Simulation summary

Within HSE12s, Mg2YAg3 in P4/mmm is found to have a calculated band gap of 0.00 eV.

Within HSE06 hybrid DFT, Nb3O8W in Pm-3m, cubic (+1.6% uniaxial strain parallel to [111]) is found to have a calculated band gap of 0.00 eV.

In experiments on PtTe2 (1T monolayer, P-3m1), the band gap is 0.51 eV (monolayer, film, scanning tunneling spectroscopy). PtTe2 in P-3m1 (+0.75% shear strain between [1-100] and [11-20]) was studied in HSEsol, where its calculated band gap equals 0.00 eV.

Within AM05, AsGaInSb in Pmn21, orthorhombic is found to have a calculated band gap of 0.00 eV.

LiPbSb in P4/nmm was studied in HSE06 hybrid DFT (remark: doubtful: the k-points may have missed a band edge, or a crossing of bands), where its calculated band gap equals 0.47 eV.

Within HSEsol+SOC, CuGaO6W2 in R3, rhombohedral is found to have a calculated band gap of 0.00 eV.

Within DFT-LDA, HfO8Zn6 in Fm-3m, cubic is found to have a calculated band gap of 1.16 eV.

Ti10PbSi in C2/m was studied in HSE06 hybrid DFT, where its calculated band gap equals 0.00 eV.

Cl2F4GaTl in C2/m, monoclinic was studied in CAM-B3LYP, where its calculated band gap equals 5.53 eV.

MgHF in I212121 was studied in r²SCAN0, where its calculated band gap equals 7.26 eV.

PNSe in I212121 was studied in DFT-LDA, where its calculated band gap equals 1.46 eV.

GaRhV6 in Pm-3, cubic was studied in HISS, where its calculated band gap equals 0.00 eV.

GeSb4Se7 in P-3m1, trigonal ([1-100], [0001] shear strain component = +4.5%) was studied in rVV10, where its calculated band gap equals 0.00 eV.

Ag5Pt3 in R-3m, rhombohedral was studied in HSE06 hybrid DFT, where its calculated band gap equals 0.00 eV.

Within DFT (PBEsol), InScZr in Cmcm, orthorhombic is found to have a calculated band gap of 0.00 eV.

F8SrY2 in C2/m, monoclinic (-1% uniaxial strain parallel to [001]) was studied in DFT (PBEsol), where its calculated band gap equals 7.13 eV.

MoW2 in P4/mmm, tetragonal was studied in HSE06 hybrid DFT, where its calculated band gap equals 0.00 eV.

Pb2Sn2Te5Zn in P3m1, trigonal was studied in DFT (PBEsol), where its calculated band gap equals 0.45 eV.

GeO3Zn ilmenite was studied in GW (G0W0 from HSE06), where its calculated band gap equals 5.26 eV.

Within DFT (PBEsol), AgNO3 in R-3c, rhombohedral is found to have a calculated band gap of 1.58 eV.

Cd4MgO7Zn2 in Imm2, orthorhombic was studied in r²SCANh, where its calculated band gap equals 1.30 eV.

Within mBEEF, Pd2Zn3Zr in P4mm, tetragonal is found to have a calculated band gap of 0.00 eV.

BaCaN12 in Pm, monoclinic was studied in HSE06 hybrid DFT, where its calculated band gap equals 5.05 eV.

Ti4AuSnC2 in P-6m2 was studied in HSE06 hybrid DFT, where its calculated band gap equals 0.00 eV.

Experimentally, CaO (Fm-3m) has a band gap of 7.0 eV. Within PBE0-1/3, rock salt CaO in Fm-3m, cubic is found to have a calculated band gap of 6.88 eV.

Hf2TiTe3H6 in Cm was studied in HSE06 hybrid DFT, where its calculated band gap equals 0.42 eV.

ScGa2AlN4 in Amm2 (+1.5% uniaxial strain along [100]) was studied in GW (G0W0 from r²SCAN), where its calculated band gap equals 3.65 eV.

AuNi5Sn6 in R-3, rhombohedral (pressurized to 12 GPa) was studied in TM, where its calculated band gap equals 0.00 eV.

HfZrSi in P4/nmm (on the lattice of HfTiSi) was studied in HSE06 hybrid DFT, where its calculated band gap equals 0.00 eV.

AlAs4In4P in Imm2, orthorhombic (pressurized to 4.5 GPa) was studied in DD-PBE0, where its calculated band gap equals 1.06 eV.

Within PBEsol+SOC, AgNiSc2 in Fm-3m, cubic is found to have a calculated band gap of 0.00 eV.

Within WC, IrSbTe in P213, cubic is found to have a calculated band gap of 0.67 eV.